Calculated properties

compound, symmetry, system, functional, remark, average volume per atom [A^3/atom], measured
YSc3Hf4Ag4, Cm, -, r2SCAN, -, 21.3, -
tetragonal Au1 Pt1 Sr4, P4/mmm, -, MACE-MPA-0 (machine-learned potential), -, 35.7, -
rhombohedral Cd3 Hg1 Se4, R3m, -, HSE06, -, 29.1, -
monoclinic Ge1 Si5, C2/m, -, MACE-MPA-0 (machine-learned potential), -, 20.9, -
orthorhombic Cu1 Mo2 Ru1, Cmmm, -, HSE06, -, 13.9, -
tetragonal Hf4 W1, I4/m, -, optB88-vdW, -, 21.0, -
trigonal S2 Se4 Zr3, P-3m1, -1% isotropic strain within the (0001) plane, GFN1-xTB (tight binding), doubtful: it relaxed to a cell whose proportions differ from the given one's by over 8%, 23.2, -
tetragonal Au1 H3 K1, I4/mmm, -, HSE06, -, 15.2, -
tetragonal Cl3 Li7 O2, I4/mmm, -, PET-OMat-S (machine-learned potential), -, 12.8, -
orthorhombic Al4 Rh3 Ru1, Pmmm, -, optB88-vdW, -, 13.7, -
cubic Mo1 Nb2 Ti1, Fm-3m, -, PBEsol, -, 16.5, -
Ta2V3Cu, R-3m, -, HSE06, -, 14.5, -
monoclinic C3 Ge1 Si3 Sn1, Cm, +1% isotropic strain within the (010) plane, r2SCAN, -, 14.1, -
tetragonal Ba1 O2 Sr1, P4/mmm, -, MS-B86bl, -, 19.9, -
tetragonal Pb1 Se2 Sn1, P4/mmm, -1.6% isotropic strain within the (001) plane, r²SCAN+SOC, -, 27.4, -
cubic Ir1 Sb1 Ti6, Pm-3, -, LDA, -, 15.6, -
scheelite SrWO4, I41/a, -, PBEsol, -, 14.5, -
rock-salt SnSe, Fm-3m, -1.5% uniaxial strain along [111], LDA, -, 25.6, unstrained SnSe (Fm-3m): volume = 27.27 Å³/atom (diffraction)
tetragonal Cu1 Nb3 Ru4, I4/mmm, -, HISS, -, 14.8, -
orthorhombic Al1 As3 Bi1 Ga1, C2221, -, HSE06, -, 26.9, -
tetragonal Cu2 Rh1 Ta1, I4/mmm, -, SCAN, -, 13.4, -
tetragonal Ge1 S4 Sn1, I-4, +1.5% isotropic strain within the (100) plane, r2SCAN, -, 27.1, -
triclinic Al1 Na1 Se3 Sn1 Te1, P1, at 2 GPa, PET-OMat-S (machine-learned potential), -, 29.6, -
orthorhombic Sr2CuO3 (distrontium copper trioxide), Immm, -, r²SCAN+rVV10, -, 14.3, volume = 14.54 Å³/atom (diffraction)
tetragonal Cd1 Sn3, I4/mmm, -, PBEsol, -, 25.5, -
hexagonal Ga2 Pd1 Pt1 Ti2, P-6m2, -, vdW-DF3-opt1, -, 14.9, -
orthorhombic In1 Lu1 Se2, Amm2, -, HSE06, -, 23.6, -
trigonal Cd4 Mg2 S3 Se3, P3m1, -, LDA, -, 25.4, -
tetragonal Au1 Ga6 La1, P4/mmm, at 20 GPa, HSE06, -, 16.8, -
rhombohedral C1 K1 N1 O1, R3m, -, MACE-MPA-0 (machine-learned potential), -, 20.3, -
hexagonal Al1 C2 Ti1 V4, P-6m2, -, HSE06, -, 11.9, -
cubic N1 Nd3 Si1, Pm-3m, -, MACE-MPA-0 (machine-learned potential), -, 23.4, -